Simulation summary

We ran HSE06@PBE on Mg1 O4 Sn3 [P4mm] and found that its theoretical smallest direct gap is 1.756 eV. We ran WC on Al1 As2 Ga1 [P3m1] (keeping the GaAlP2 lattice) and found that its theoretical smallest direct gap is 1.188 eV. We ran LDA on BaMg2Bi2 [P-3m1] (+1.2% uniaxial strain along [0001]) and found that its theoretical smallest direct gap is 0.561 eV. When Cd1 S2 Zn1 [R3m] is calculated with PBEsol, the theoretical smallest direct gap is 1.266 eV. We ran HSEsol on beta-GaAlO3 (under uniaxial strain of +0.8% in the [100] direction) and found that its theoretical smallest direct gap is 5.333 eV. Measurements on GaAlO3 (alloy, R-3c) find a band gap of 6.45 eV (film, XPS energy-loss onset). When K1 Li1 O6 Ta2 [R3] is calculated with mBJ, the theoretical smallest direct gap is 4.169 eV. We ran PBEsol on Na5H7Se4O18 [P-1] (+2.4% biaxial strain in the (010) plane) and found that its theoretical smallest direct gap is 3.359 eV. When 4H-silicon carbide is calculated with PBE+rVV10L, the theoretical smallest direct gap is 3.316 eV. In the lab, SiC (3C, F-43m) shows a smallest direct gap of 5.8 eV (X5v-X1c critical point transition, assigned with band calculation, reflectivity). When hafnium titanate [P-4m2] is calculated with r2SCAN, the theoretical smallest direct gap is 2.849 eV. We ran PBEsol on gamma-HMnO2 (applied [100]–[010] shear of +1.5%) (remark: doubtful: the k-points may have missed a band edge, or a crossing of bands) and found that its theoretical smallest direct gap is 0.835 eV. When LiNbO3-type ZnGeO3 [R3c] is calculated with GW (G0W0@PBE), the theoretical smallest direct gap is 3.622 eV. When zinc-blende scandium nitride is calculated with LDA, the theoretical smallest direct gap is 2.311 eV. In the lab, ScN (rock-salt, Fm-3m) shows a smallest direct gap of 2.1 eV.